{"compound": "LiLa2O3H", "space_group": "Immm, #71", "method": "DD-PBE0+SOC", "calculated smallest valence-to-conduction band gap at the same k-point [eV]": 4.290}
{"compound": "Zr2TaRu6Zn3", "space_group": "Cmmm", "method": "PBEsol", "frequency of the lowest Γ-point optical mode (negative values denote imaginary frequencies) [cm-1]": 84.83}
{"compound": "strontium silver arsenide (Sr2AgAs)", "space_group": "R-3m, #166", "method": "r2SCAN", "frequency of the lowest Γ-point optical mode (negative values denote imaginary frequencies) [cm-1]": 61.09, "κl,avg (300 K) [W m⁻¹ K⁻¹]": 0.937, "phonon thermal conductivity perpendicular to the c-axis at room temperature [W m⁻¹ K⁻¹]": 1.037, "c-axis component of the lattice thermal conductivity tensor at room temperature [W m⁻¹ K⁻¹]": 0.736, "isotopically pure lattice thermal conductivity κ_pure at room temperature, averaged over x, y and z [W m⁻¹ K⁻¹]": 0.938}
{"compound": "magnesium zinc oxide (MgZn2O3)", "space_group": "P3m1, #156", "method": "PBEsol", "frequency of the lowest Γ-point optical mode (negative values denote imaginary frequencies) [cm-1]": 82.95, "κl,avg (300 K) [W m⁻¹ K⁻¹]": 35.08, "phonon thermal conductivity perpendicular to the c-axis at room temperature [W m⁻¹ K⁻¹]": 38.44, "c-axis component of the lattice thermal conductivity tensor at room temperature [W m⁻¹ K⁻¹]": 28.36, "isotopically pure lattice thermal conductivity κ_pure at room temperature, averaged over x, y and z [W m⁻¹ K⁻¹]": 37.87}
{"compound": "Ga3AsN2", "space_group": "I-4m2", "method": "PBEsol", "mean atomic volume [Å³/atom]": 15}
{"compound": "Zr3S2Se4", "space_group": "P-3m1", "method": "PBE0", "calculated smallest valence-to-conduction band gap at the same k-point [eV]": 2.359}
{"compound": "LaGaIn2O6", "space_group": "R-3", "method": "HSE06", "remark": "without LO-TO splitting", "highest optical phonon frequency at Γ [cm-1]": 602}
{"compound": "Sn3Pb3C4Ge2", "space_group": "Cm, #8", "method": "r2SCAN+SOC", "enthalpy of formation [eV/atom]": 0.9}
{"compound": "sodium lithium nitride (NaLi2N9)", "space_group": "C2/m, #12", "method": "vdW-DF2", "hole effective mass (harmonic mean over directions) [m0]": 2.151, "maximum zone-centre vibrational frequency of the computational cell [cm-1]": 2153, "formation energy referenced to the R-3m phases of NaN3 and LiN3 [meV per atom]": 6.991}
{"compound": "lutetium sulfide (Lu2S)", "space_group": "P4/nmm, #129", "method": "MACE-MPA-0 (machine-learned potential)", "arithmetic mean of the Voigt and Reuss shear moduli [GPa]": 37.04, "Young's modulus E in the Hill approximation [GPa]": 93.12, "elastic stiffness coefficient c11 [GPa]": 122.7, "elastic stiffness coefficient c12 [GPa]": 73.15, "elastic stiffness coefficient c13 [GPa]": 39.04, "elastic stiffness coefficient c33 [GPa]": 69.52}
{"compound": "Zr3SiSe", "space_group": "Cmcm, #63", "system": "(001) in-plane biaxial strain of +2.4%", "method": "HSE06", "remark": "without LO-TO splitting", "highest optical phonon frequency at Γ [cm-1]": 352}
{"compound": "Pb4SnSe2Te3", "space_group": "R3m, #160", "system": "(0001) in-plane biaxial strain of -1.5%", "method": "HSE06", "calculated smallest valence-to-conduction band gap at the same k-point [eV]": 0.694, "energy relative to the unstrained structure [meV per atom]": 3.336, "average in-plane stress (tensile positive) [GPa]": -1.117}
{"compound": "Au10InSn intermetallic", "space_group": "C2/m, #12", "method": "r2SCAN+SOC", "enthalpy of formation [eV/atom]": 0.0}
{"compound": "Al2NP", "space_group": "R3m, #160", "system": "(0001) in-plane biaxial strain of -3.6%", "method": "LDA", "energy relative to the unstrained structure [meV per atom]": 25.53, "average in-plane stress (tensile positive) [GPa]": -6.781}
{"compound": "rutile SnO2", "space_group": "P42/mnm", "system": "+2.4% shear strain between [001] and [110]", "method": "PBEsol", "energy relative to the unstrained structure [meV per atom]": 1.960, "shearing stress [GPa]": 2.149}
{"compound": "TiNb4 intermetallic", "space_group": "R-3m, #166", "method": "TASK", "density of states N(E) averaged over approximately EF ± 0.2 eV [states/eV per atom]": 1.306}
{"compound": "osmium germanide (OsGe)", "space_group": "P213, #198", "method": "WC", "mean atomic volume [Å³/atom]": 15}
{"compound": "SrPt2SiAl", "space_group": "I-4m2, #119", "system": "with the lattice vectors of SrPt2GaAl", "method": "PBEsol", "resistivity ρ at 300 K [uOhm cm]": 19}
{"compound": "YScLu4Ta2O14", "space_group": "C2/m", "method": "r2SCAN+D3(BJ)", "average electron effective mass [m0]": 1.15}
{"compound": "Mg4PtAu3Ga2", "space_group": "C2", "method": "rev-vdW-DF2", "remark": "doubtful: it includes the strain energy of another functional's geometry", "formation energy referenced to the Immm phases of Mg2Pt2Ga and Mg2Au2Ga [meV per atom]": 2.795}
{"compound": "Mn2CoIn intermetallic", "space_group": "F-43m, #216", "method": "HSE06", "remark": "not the ground state; without LO-TO splitting", "highest optical phonon frequency at Γ [cm-1]": 214}
{"compound": "CaYPt2 intermetallic", "space_group": "P4/mmm, #123", "system": "+1.5% axial strain along [001] at fixed cross-section", "method": "LDA", "density of states N(E) averaged over approximately EF ± 0.2 eV [states/eV per atom]": 0.417, "energy relative to the unstrained structure [meV per atom]": 1.793, "tension-positive uniaxial stress [GPa]": 1.893}
{"compound": "chalcopyrite AgGaSe2", "space_group": "I-42d", "method": "HSE06", "frequency of the lowest Γ-point optical mode (negative values denote imaginary frequencies) [cm-1]": 31.05}
{"compound": "HfZr2O6", "space_group": "P-31m", "method": "PBEsol", "Debye temperature from elastic constants [K]": 556.6}
{"compound": "silicon(IV) sulfide (SiS2)", "space_group": "Ibam, #72", "system": "at a pressure of 6 GPa", "method": "DD-RSH-CAM", "calculated smallest valence-to-conduction band gap at the same k-point [eV]": 4.489}
{"compound": "Ba2MgTeO6", "space_group": "Fm-3m", "method": "DD-RSH-CAM", "calculated VBM–CBM gap [eV]": 5.6}
{"compound": "rubidium potassium copper oxide (Rb3KCu4O4)", "space_group": "Imm2, #44", "method": "r2SCAN", "mean atomic volume [Å³/atom]": 23}
{"compound": "iron cobalt germanide (Fe2CoGe)", "space_group": "P4/mmm, #123", "system": "(100) in-plane biaxial strain of -1%", "method": "PBEsol", "mean atomic volume [Å³/atom]": 11}
{"compound": "MnNi3Ga2 intermetallic", "space_group": "P-3m1, #164", "system": "(0001) in-plane biaxial strain of -0.75%", "method": "AM05", "density of states N(E) averaged over approximately EF ± 0.2 eV [states/eV per atom]": 0.593, "near-EF spin polarization [%]": -24.01, "largest single-site spin moment (m_max) [μB]": 3.304}
{"compound": "LaNi5Al2 intermetallic", "space_group": "I4/mmm, #139", "method": "PBEsol", "elastic stiffness coefficient c33 [GPa]": 173.2, "elastic stiffness coefficient c44 [GPa]": 42.45, "ν_VRH": 0.348, "aggregate compressional wave velocity VP [km s⁻¹]": 5.029, "polycrystalline transverse sound velocity [km s⁻¹]": 2.426, "Debye temperature from elastic constants [K]": 342.4}
{"compound": "Te3SeO8", "space_group": "C2, #5", "system": "at a pressure of 8 GPa", "method": "HSEsol", "mean atomic volume [Å³/atom]": 12, "expt.": "Te3SeO8 (P-1) at ambient pressure: volume 14.64 Å³/atom (diffraction)"}
{"compound": "As2SSe2", "space_group": "R-3m, #166", "system": "+3% equibiaxial strain in (0001), other strain components zero", "method": "r2SCAN+D3(BJ)", "frequency of the lowest Γ-point optical mode (negative values denote imaginary frequencies) [cm-1]": -60.96}